DFT results

GGA-PBEsol run on ordered TlGaSTe0.5Se0.5 (space group Pm, #6) (remark: without LO-TO splitting) finished: highest-frequency Γ mode without LO–TO splitting = 342 cm⁻¹
PET-OMat-S (machine-learned potential) run on TiNbRuAl5 (space group P4/mmm, #123) (remark: without LO-TO splitting) finished: highest-frequency Γ mode without LO–TO splitting = 356 cm⁻¹
DFT-LDA run on Ge2Sn3 (space group R3m) (remark: without LO-TO splitting) finished: highest-frequency Γ mode without LO–TO splitting = 232 cm⁻¹
HSE run on Cd3Zn3S2Te4 (space group Cm), +1.5% biaxial strain in the (001) plane, other dimensions held (remark: without LO-TO splitting) finished: highest-frequency Γ mode without LO–TO splitting = 264 cm⁻¹
PET-OMat-S+D3(BJ) (machine-learned potential) run on ScAgS2 (space group C2) (remark: without LO-TO splitting) finished: highest-frequency Γ mode without LO–TO splitting = 325 cm⁻¹
GGA-PBEsol run on Ti2NbSb (space group P4/mmm, #123) (remark: without LO-TO splitting) finished: highest-frequency Γ mode without LO–TO splitting = 257 cm⁻¹
MACE-MPA-0 (machine-learned potential) run on CuInAg (space group P2_1/m, #11) (remark: without LO-TO splitting) finished: highest-frequency Γ mode without LO–TO splitting = 155 cm⁻¹
PET-OMAD-S (machine-learned potential) run on Sr4PbS5 (space group I4/mmm, #139) (remark: without LO-TO splitting) finished: highest-frequency Γ mode without LO–TO splitting = 254 cm⁻¹
GGA-PBEsol run on La3NOS2 (space group C2/m, #12), [100]–[010] shear strain: +0.75% (remark: without LO-TO splitting) finished: highest-frequency Γ mode without LO–TO splitting = 530 cm⁻¹
GGA-PBEsol run on AlB5P5As (space group Pm), +1% uniaxial strain along [010] (remark: without LO-TO splitting) finished: highest-frequency Γ mode without LO–TO splitting = 753 cm⁻¹
HSE run on Cd2HgSeTe2 (space group Cm, #8), [001]–[010] shear strain: +1.12% (remark: without LO-TO splitting) finished: highest-frequency Γ mode without LO–TO splitting = 172 cm⁻¹
GGA-PBEsol run on Sn5Si3 (space group Pm) (remark: without LO-TO splitting) finished: highest-frequency Γ mode without LO–TO splitting = 338 cm⁻¹
GGA-PBEsol run on ordered CdBeS1.5Se0.5 (space group R3m, #160), -1.5% strain along [1-100], no Poisson relaxation (remark: without LO-TO splitting) finished: highest-frequency Γ mode without LO–TO splitting = 618 cm⁻¹
SevenNet-0 (machine-learned potential) run on Mg3PdGa2Al3 (space group P-62m) (remark: without LO-TO splitting) finished: highest-frequency Γ mode without LO–TO splitting = 266 cm⁻¹
rVV10 run on ordered MoS0.25Te1.75 (space group P3m1, #156), -3% strain along [0001], no Poisson relaxation (remark: without LO-TO splitting) finished: highest-frequency Γ mode without LO–TO splitting = 348 cm⁻¹
GGA-PBEsol run on ordered Ga0.25Al0.75N (space group R-3m, #166), [1-100] axis strained uniaxially by -0.75% (remark: without LO-TO splitting) finished: highest-frequency Γ mode without LO–TO splitting = 812 cm⁻¹
GGA-PBEsol run on Pd2CuZn (space group P4mm, #99) (remark: without LO-TO splitting) finished: highest-frequency Γ mode without LO–TO splitting = 232 cm⁻¹
rev-vdW-DF2 run on Cs3AuCl2 (space group I4/mmm, #139) (remark: without LO-TO splitting) finished: highest-frequency Γ mode without LO–TO splitting = 118 cm⁻¹
r²SCAN run on ordered Rb0.5K0.5TlBr0.5Cl1.5 (space group Pm, #6) (remark: without LO-TO splitting) finished: highest-frequency Γ mode without LO–TO splitting = 147 cm⁻¹
r²SCAN run on PbCdSTe (space group Cm, #8) (remark: without LO-TO splitting) finished: highest-frequency Γ mode without LO–TO splitting = 230 cm⁻¹
r²SCAN run on silicon diselenide (space group Fdd2, #43) (remark: without LO-TO splitting) finished: highest-frequency Γ mode without LO–TO splitting = 493 cm⁻¹; vs lab value: SiSe2 (bulk chain structure of edge-sharing tetrahedra, Ibam): highest zone-centre phonon = 515 cm⁻¹ (Raman)
MACE-MPA-0 (machine-learned potential) run on Ba4Sn3O10 (space group I4/mmm, #139) (remark: without LO-TO splitting) finished: highest-frequency Γ mode without LO–TO splitting = 598 cm⁻¹
GGA-PBEsol run on MgPd4Zn2Ga (space group P4/mmm, #123) (remark: without LO-TO splitting) finished: highest-frequency Γ mode without LO–TO splitting = 289 cm⁻¹
r²SCAN run on HfPtSi (space group Pnma) (remark: without LO-TO splitting) finished: highest-frequency Γ mode without LO–TO splitting = 398 cm⁻¹
GGA-PBEsol run on ScNb2Mn3 (space group P4/mmm, #123) (remark: without LO-TO splitting) finished: highest-frequency Γ mode without LO–TO splitting = 269 cm⁻¹
HSE run on TiCu2Al3 (space group P4/mmm, #123) (remark: without LO-TO splitting) finished: highest-frequency Γ mode without LO–TO splitting = 315 cm⁻¹
PET-MAD-S 1.6 (machine-learned potential) run on KAgSbCl6 (space group C2, #5), in the KAgBiCl6 lattice (remark: without LO-TO splitting) finished: highest-frequency Γ mode without LO–TO splitting = 250 cm⁻¹
GGA-PBEsol run on ordered Mg0.25Hg0.75O (space group P-43m, #215) (remark: without LO-TO splitting) finished: highest-frequency Γ mode without LO–TO splitting = 487 cm⁻¹
GGA-PBEsol run on ordered Ge0.7Sn0.3 (space group Imm2, #44) (remark: without LO-TO splitting) finished: highest-frequency Γ mode without LO–TO splitting = 257 cm⁻¹
r²SCAN run on ordered AlP0.2As0.6Sb0.2 (space group R3m, #160) (remark: without LO-TO splitting) finished: highest-frequency Γ mode without LO–TO splitting = 436 cm⁻¹
GGA-PBEsol run on Cd3S2Se (space group P31m, #157) (remark: without LO-TO splitting) finished: highest-frequency Γ mode without LO–TO splitting = 283 cm⁻¹
GGA-PBEsol run on hexagonal-diamond Ge (space group P63/mmc) (remark: without LO-TO splitting) finished: highest-frequency Γ mode without LO–TO splitting = 285 cm⁻¹; vs lab value: highest zone-centre phonon = 299 cm⁻¹ (4-layer polytype, powder, Raman)